| Crystal | Space group | Functional | Result | measured |
|---|---|---|---|---|
| NaCl-type gadolinium monosulfide | - | r²SCAN | bulk modulus 94 GPa | bulk modulus = 120 GPa |
| orthorhombic La<sub>2</sub>NCl<sub>3</sub> | #72 | r²SCANh | net magnetic moment μ 0.00 Bohr magnetons per atom | - |
| Zr3V2Si3B | P63/mcm | a learned potential, which relaxed it where DFT didn't | V (MLIP-relaxed) 15.07 Å3/atom; formation energy ΔE<sub>f</sub> predicted by a machine-learned interatomic potential (MLIP) for its own relaxed structure -0.781 eV atom⁻¹; energy above hull (E<sub>hull</sub>) from relaxation with only a machine learning interatomic potential 89 meV/atom | - |
| trigonal Mo<sub>2</sub>Rb<sub>3</sub>Cl<sub>9</sub> | #164 | r²SCAN+U | largest local moment 2.07 μB; saturation magnetisation μ_0M_s 0.00 T; energy change from FM to the most stable non-FM ordering -28 meV per magnetic atom | - |
| monoclinic Ni<sub>3</sub>W<sub>6</sub>Si<sub>4</sub> | #12 | r²SCAN | ρ<sub>calc</sub> 13.72 g/cm3; energy relative to competing phases 53 meV/atom; cohesive energy per atom 6.46 eV atom⁻¹; D(E<sub>F</sub>) 0.54 per eV per atom | - |
| iseite (Mo<sub>3</sub>Mn<sub>2</sub>O<sub>8</sub>) | - | r²SCAN+U | ρ<sub>calc</sub> 5.82 g/cm3; energy relative to competing phases 64 meV/atom | density = 5.75 g/cm³ (pycnometry) |
| tetragonal copper iron selenide | #111 | r²SCAN | V/N 20.8 Å3/atom | CuFeSe2 (P-42c): volume = 21.12 Å³/atom (diffraction) |
| orthorhombic HfGdB<sub>8</sub> | #65 | r²SCAN | V/N 9.7 Å3/atom | - |